DFT results

## rhombohedral Ti4Mo3 (R-3m, no. 166), (0001) facet, slab thickness = 12.8 Å
r²SCAN+SOC results
electronic DOS in a window of about ±0.2 eV centered on the Fermi energy: 1.413 states/eV per atom

## monoclinic Al3B3P4As2 (Cm, no. 8), Ga dopant on a B site (GaB) (next to 1 As and 3 P), 1/6 substitution
HSE results
a: 19.04 angstrom
b lattice parameter: 3.628 angstrom
cell parameter along the c axis: 6.331 angstrom
average bond length at the dopant site (4 nearest neighbors): 2.377 angstrom
volume change per atom: 4.086 %

## CeTeCl, (001) surface slab, ≈8 Å thick, Te → O substitution at the outermost Te sites
r²SCAN results
workfunction: 4.10 eV

## Ta4VC5 (I4/mmm), P substituting for C (next to 6 Ta), 1 in 25
HSE results
remark: doubtful: the cells may differ in a second way, such as a distortion that only some of them made, so their differences needn't come from the stated change
electronic DOS in a window of about ±0.4 eV centered on the Fermi energy: 0.306 states/eV per atom

## Y3O (P6322), neutral O vacancy, 24-atom cell
GGA-PBEsol results
electronic DOS in a window of about ±0.4 eV centered on the Fermi energy: 1.145 states/eV per atom

## Zn2PN3 (Cmc21), Ge substituting for P, 1 in 6
M11 results
calculated widest band gap in the vicinity of the Fermi level: 6.639 eV
calculated occupied-unoccupied gap: 0.000 eV
experiment: undoped Zn2PN3 (Cmc21): band gap = 4.2 eV (powder, N K-edge X-ray emission and absorption spectroscopy)

## AgSbO3 (C2/m), neutral H interstitial, 30-atom cell, from the pure elements
r²SCAN+D4 results
E_f: 0.32 eV

## CaY2HfAs4 (P2/m), Sc substituting for Hf, 1 in 4
r²SCAN results
a: 6.993 angstrom
b lattice parameter: 4.054 angstrom
cell parameter along the c axis: 7.068 angstrom
average bond length at the dopant site (6 nearest neighbors): 2.829 angstrom
volume change per atom: 0.594 %

## rhombohedral CdAl4As4Se (R3m, no. 160), (11-20) facet, slab thickness = 8.1 Å
LAK results
remark: doubtful: it includes the strain energy of another functional's geometry
surface energy per unit area: 0.73 J/m^2

## tetragonal TiPtAuCu (I-4m2, no. 119)
r²SCAN results
formation energy from the elements: -0.52 eV/atom

## trigonal ScAl5N6 (P31m, no. 157), (10-10) facet, slab thickness = 4.8 Å
GW (G0W0 from r²SCAN) results
calculated E_gap: 4.41 eV

## orthorhombic TiNb2Ge6 (C222, no. 21), (001) facet, slab thickness = 6.8 Å
r²SCAN results
calculated E_gap: 0.00 eV

## Ba2SrRuO6 (R-3), S substituting for O, 1 in 18
GGA-PBEsol results
remark: not the ground state
a: 6.028 angstrom
cell parameter along the c axis: 14.75 angstrom
mean distance between the dopant and the closest atom: 2.381 angstrom
volume change per atom: 3.619 %

## tetragonal W3Mo (P4/nmm, no. 129)
EAM (force field) results
atomic volume: 15.8 A^3/atom

## monoclinic K2Sn2S5 (C2/c, no. 15)
rSCAN results
calculated widest band gap in the vicinity of the Fermi level: 1.880 eV
calculated occupied-unoccupied gap: 1.880 eV
experiment: band gap = 2.36 eV (monoclinic)

## TiNb3Ga2, (010) film, about 13 Å thick (on the ordered crystal's own axes)
GGA-PBEsol results
workfunction: 4.32 eV